| formula | symmetry | system | theory | remark | result | lab value |
|---|---|---|---|---|---|---|
| ReMoO6 | No. 99 | - | PET-OMAD-S (machine-learned potential) | without LO-TO splitting | highest zone-center phonon 956 cm-1 | - |
| YCd4SbO4 | No. 123 | on the lattice of YCd4AsO4 | HSE | - | computed band gap 0.98 eV | - |
| CaTi2O5 | Cmcm | - | r²SCAN | - | lattice constant a 3.772 Å; lattice constant b 11.06 Å; lattice constant c 11.44 Å; density 3.003 g/cm³; mean distance to the nearest neighbour 1.865 Å | - |
| GaB2N2P | No. 156 | - | MACE-MPA-0 (machine-learned potential) | - | shear modulus (Hill average) 91.43 GPa; Young's modulus (Hill average) 237.9 GPa; elastic constant C11 303.0 GPa; elastic constant C12 144.5 GPa; elastic constant C13 114.5 GPa; elastic constant C33 456.3 GPa | - |
| RhCo3 | P21/m | -4.5% biaxial strain in the (100) plane | LDA | - | density of states within about 0.2 eV of the Fermi level 1.343 states/eV per atom; spin polarisation near the Fermi level 4.09 %; largest spin moment on one atom 1.362 μB; mean in-plane stress, positive in tension -21.71 GPa | - |
| In2S2Se | No. 9 | - | PET-MAD-S 1.6 (machine-learned potential) | without LO-TO splitting | highest zone-center phonon 331 cm-1 | - |
| Cd6S5Se | No. 156 | +0.8% biaxial strain in the (10-10) plane | GGA-PBEsol | - | volume 25.3 Å³/atom | - |
| BaPbZr2O6 | No. 25 | -3% biaxial strain in the (001) plane, other dimensions held | HSE06@PBE | - | computed band gap 5.05 eV | - |
| rock-salt PbSe | Fm-3m | - | GGA-PBE | - | volume 30.1 Å³/atom | volume 28.67 Å³/atom (298 K, diffraction) |
| VSbO2F2 | No. 15 | - | PBE+U | - | volume 14.0 Å³/atom | - |
| In | No. 221 | - | GGA-PBEsol | - | volume 27.5 Å³/atom | In (I4/mmm): volume 25.49 Å³/atom (diffraction) |
| LiVF3 | No. 148 | +0.5% biaxial strain in the (0001) plane | GGA-PBEsol | - | volume 10.2 Å³/atom | - |
| CdBe4S3Se2 | No. 160 | - | GGA-PBEsol | - | formation energy -0.83 eV/atom | - |
| CdMg2Bi2 | No. 164 | - | PET-OMat-S (machine-learned potential) | - | volume 29.7 Å³/atom | - |
| rutile-type CoF2 | - | - | CHGNet 0.3.0 (machine-learned potential) | - | volume 12.1 Å³/atom | volume 11.69 Å³/atom (diffraction) |
| breithauptite (NiSb) | P63/mmc | - | GGA-PBEsol | - | density of states within about 0.2 eV of the Fermi level 0.514 states/eV per atom; mean Fermi velocity 6.678 10⁵ m/s; melting point 1298 K | melting point 1432 K |
| ordered In0.5Ga0.5Sb | No. 156 | +2% biaxial strain in the (0001) plane, other dimensions held | HSE | doubtful: the step to a band edge, which was taken from another method's bands, may not hold here | computed band gap 0.00 eV | unstrained In0.5Ga0.5Sb (alloy, F-43m): band gap 0.43 eV |
| InGaO3 | No. 148 | - | GW (G0W0@PBE) | - | computed smallest direct gap 3.362 eV | InGaO3 (β-Ga2O3 type, C2/m): band gap 3.3 eV (approximate) |
| Ba3SrO2I4 | No. 8 | - | HSE06@PBE | - | computed smallest direct gap 4.473 eV | - |
| Pb2AlNbO6 | P4/mmm | - | GGA-PBE | doubtful | electron effective mass 0.40 m_e | - |
| MgGe2HfO5 | No. 156 | - | LDA | doubtful: it includes the strain energy of another functional's geometry | formation energy -2.29 eV/atom | - |
| SnSi3 | Fmm2 | - | GFN1-xTB (tight binding) | without LO-TO splitting | highest zone-center phonon 474 cm-1 | - |
| Ge2Sc2Te5 | No. 164 | +1% biaxial strain in the (0001) plane | rev-vdW-DF2 | - | volume 28.9 Å³/atom | - |
| ordered FeS0.5Te0.5 | No. 187 | - | SevenNet-l3i5 (machine-learned potential) | doubtful: it relaxed to a cell whose proportions differ from the given one's by over 8% | volume 16.6 Å³/atom | - |